DFT results

copper manganese tin sulfide (Cu$_2$MnSnS$_4$) in Fmm2 by PET-OMat-S (machine-learned potential) => formation energy -0.43 eV/atom
potassium zinc oxide (K$_2$Zn$_6$O$_7$) in P4$_2$/mnm, -0.8% biaxial strain in the (001) plane by GGA-PBEsol => electron effective mass m* 0.23 m0
CGeSi$_2$ in R3m by GGA-PBEsol => unit cell dimension a 3.507 Å, lattice parameter c 17.68 Å, mass per unit volume 3.726 g/cc, nearest-neighbor distance averaged over all atoms 2.040 Å
GeO$_6$Si$_2$ in C2, +3% shear strain between [100] and [010] by GGA-PBE => nearest-neighbor distance averaged over all atoms 1.645 Å, smallest first-neighbour distance of silicon 1.627 Å, maximum first-shell bond length around silicon 1.638 Å
intermetallic NbVGa$_6$ in C2/m by DFT-LDA (remark: doubtful: it includes the strain energy of another functional's geometry) => formation energy -0.29 eV/atom
SnGe2Si3N8 in Pm by HSE06@PBE => computed minimum direct band gap 3.733 eV
bcc Ti by GGA-PBEsol => Fermi-level density of states 2.054 states/eV per atom, average Fermi velocity 3.115 10⁵ m/s
ordered Sn$_{0.25}$Ge$_{0.75}$ in P$\bar{4}$m2, +2% uniaxial strain along [110], other dimensions held by GFN1-xTB (tight binding) => strain energy 3.227 meV per atom, uniaxial stress σ (positive in tension) 1.923 GPa
indium chromium oxide (InCrO$_3$) in Pna2$_1$, spins alternating (001) planes by PBE+U => net magnetic moment μ 0.00 μ_B/atom
intermetallic Fe$_2$CoPt$_2$Ir$_3$ in Pmm2 by GGA-PBEsol => maximum first-shell bond length around iron 2.738 Å
gallium aluminum phosphide (GaAl$_2$P$_3$) in P3m1 by PET-MAD-S 1.6 (machine-learned potential) => K$_0$ 80 GPa
ClCsO$_3$ in Pmn2$_1$, +4.5% biaxial strain in the (100) plane by DFT-LDA => average volume per atom 17.8 Å^3/atom; vs experimental value: unstrained ClCsO3 (R3m): volume 19.67 Å³/atom (298 K, diffraction)
tetragonal BiOBr in P4/nmm by PBE+D3(BJ) => static ε$_r$ 40.1
rutile SnO2 in P42/mnm, +2% uniaxial strain along [001] by rigid-ion Morse (force field) (remark: without LO-TO splitting) => highest Γ-point phonon frequency 854 cm-1; vs experimental value: unstrained SnO2 (rutile, P42/mnm): highest zone-centre phonon 777 cm⁻¹ (single crystal, B2g mode)
TiSnS4 in P3m1 by GGA-PBE (remark: doubtful: it includes the strain energy of another functional's geometry) => formation energy -0.82 eV/atom
In3GaP4 in P3m1 by r²SCAN => unit cell dimension a 4.085 Å, lattice parameter c 26.96 Å, mass per unit volume 4.587 g/cc, nearest-neighbor distance averaged over all atoms 2.486 Å, smallest first-neighbour distance of phosphorus 2.370 Å, maximum first-shell bond length around phosphorus 2.566 Å